Crystal; Space group; System; measured; Theory; Remark; Result
Li4O12Ti5; C2/c; gallium atom occupying a titanium lattice site (site 1 of 3), on 1 of 10 sublattice sites; Li4O12Ti5 (alloy, Fd-3m): band gap = 3.14 eV (film, 295 K, spectroscopic ellipsometry); GGA-PBEsol; -; "calculated largest eigenvalue gap in the neighborhood of the Fermi level 2.482 eV; calculated HOMO-LUMO gap 0.139 eV"
LaY3Pd12; P4/mmm; neutral La-on-Y antisite (site 1 of 2), 32-atom cell, from the pure elements; -; r2SCAN+SOC; doubtful: it includes the strain energy of another functional's geometry; E_f 0.27 eV
AsCaMgSbSr(100); Cmc21; 4.5 Å thin film; -; HSE06 hybrid DFT; -; calculated bandgap energy 0.95 eV
S4Se4SnW3; Pm; phosphorus atom occupying a sulfur lattice site (site 1 of 4), on 1 of 8 sublattice sites; -; HSE06+D3(BJ); -; electronic density of states near the Fermi level (within about 0.4 eV) 0.227 states/eV per atom